Simulation summary

According to PBEsol, CdIrF6 in R-3, #148 has a bulk modulus of 24 GPa.

At the HSE06 level, K3NaAg2SbBi in Imm2 shows a density of 4.225 g/cm³, a mean distance to the nearest neighbour of 3.124 Å, a lattice constant a of 10.38 Å, a lattice constant b of 12.45 Å and a lattice constant c of 8.354 Å.

According to EV93, HfTaSi3C5 in Cm, #8 (in the TaTiSi3C5 lattice) has a density of states within about 0.2 eV of the Fermi level of 0.194 states/eV per atom.

According to GFN1-xTB (tight binding), In2Ga3As5 in Imm2 (remark: without LO-TO splitting) has a highest zone-center phonon of 256 cm⁻¹. Experiment gives In0.4Ga0.6As (alloy, F-43m) a highest zone-centre phonon of 260 cm⁻¹ (far-infrared reflectivity).

At the r2SCAN level, Mn2Fe5Pd3 in P2/m, #10 shows a magnetic moment of 2.35 μB per atom.

According to LDA, TcPdO4 in P2_1/c, #14 (under biaxial strain of -1.5% in the (001) plane) has a density of states within about 0.4 eV of the Fermi level of 0.522 states/eV per atom.

At the SevenNet-0 (machine-learned potential) level, PtCu2Te6 in P-31m, #162 shows a formation energy of -0.18 eV per atom.

According to LDA, Au3InSb2 in Cmcm (+2% uniaxial strain along [100]) has a density of states within about 0.4 eV of the Fermi level of 0.371 states/eV per atom.

According to LDA, 87R-SiC (under biaxial strain of +0.8% in the (0001) plane) has a calculated band gap of 1.91 eV. Measurements on unstrained SiC (6-layer polytype, P63mc) find a band gap of 3.02 eV (an indirect gap, less the exciton's binding energy, at 4.2 K, by photoluminescence).

According to PBEsol+DMFT, NiAg6 in R-3m, #166 has a largest lasting moment of a d shell in the paramagnet of 0.493 μB, a largest instantaneous moment of a d shell of 0.996 μB and a mass enhancement of the quasiparticles of 1.983.

According to PBEsol, BaCu3O4 in Cmmm, #65 (+2.25% strain along [001], no Poisson relaxation) (remark: doubtful) has a largest spin moment on one atom of 0.177 μB and an energy relative to the unstrained cell of 1.102 meV/atom.

At the r2SCAN level, TiCoNiAl in F-43m, #216 (remark: doubtful) shows a largest spin moment on one atom of 1.408 μB.

According to r2SCAN, Cs2PtTeO6 in P-3m1, #164 has a density of 5.841 g/cm³, a mean distance to the nearest neighbour of 2.224 Å, a lattice constant a of 6.429 Å, a lattice constant c of 5.436 Å and a mean distance from the Pt site to its 6 nearest neighbours of 2.048 Å.

At the r2SCAN level, ordered Cd0.75Zn0.25Se0.625Te0.375 in P3m1, #156 (shear strain of +1.5% between the [0001] and [1-100] directions) shows an energy relative to the unstrained cell of 0.279 meV/atom and a shear stress of 0.201 GPa.

At the TPSS level, Hf4GaS8 in F-43m, #216 shows a calculated band gap of 0.00 eV.

According to r2SCAN, SiGe4 in R-3m (-2% biaxial strain in the (11-20) plane) has a volume of 21.5 Å³ per atom.

At the r2SCAN level, YbCl2 in Pnnm (on the lattice of YbBr2) shows an elastic Debye temperature of 183.0 K.

At the TASK level, ordered AlP0.2Sb0.8 in I-4, #82 (at a pressure of 3 GPa) (remark: doubtful) shows an electron effective mass of 0.31 electron masses.

According to B1WC, ordered In0.6Ga0.4P0.8As0.2 in I-4m2, #119 has a calculated band gap of 1.36 eV.

At the HSE06 level, SrTaNiAs2 in I-4m2, #119 shows a calculated band gap of 0.00 eV.

At the WC level, Sr2BiSbO4BrCl in Pm, #6 (at a pressure of 4 GPa) shows an electron effective mass of 0.73 electron masses.

According to r2SCAN, UNi2In in Fm-3m (+3.6% biaxial strain in the (001) plane, other dimensions held) (remark: without LO-TO splitting) has a highest zone-center phonon of 149 cm⁻¹.

According to LDA, CSe2 in Pa-3, #205 (at a pressure of 6 GPa) has a hole mass (harmonic mean over directions) of 0.637 m_e.

According to r2SCAN, Ag2ZnAlTe4 in C2, #5 has a lattice constant a of 8.927 Å, a lattice constant b of 12.15 Å, a lattice constant c of 6.313 Å, a density of 5.613 g/cm³ and a mean distance to the nearest neighbour of 2.668 Å.